First-principles data

compound	symmetry	case	theory	remark	result	experiment
cubic SrVO3	Pm-3m, cubic	-	GGA-PBE	-	volume 11.6 Å³/atom	volume 11.33 Å³/atom (diffraction)
MgZnO2	Cm, monoclinic	Cm atomic arrangement with 44% mixed pairs	RPBE	-	volume 12.8 Å³/atom	-
Ni3Cu2Al5	P4/mmm, tetragonal	-	SCAN	doubtful: the k-mesh, or the interpolation on it, may be too coarse	density of states within about 0.2 eV of the Fermi level 0.261 states/eV per atom	-
CaSnO3	R3m, rhombohedral	4 GPa	GGA-PBEsol	-	computed band gap 1.75 eV	CaSnO3 (Pnma) at ambient pressure: optical gap 4.44 eV (at an unstated temperature)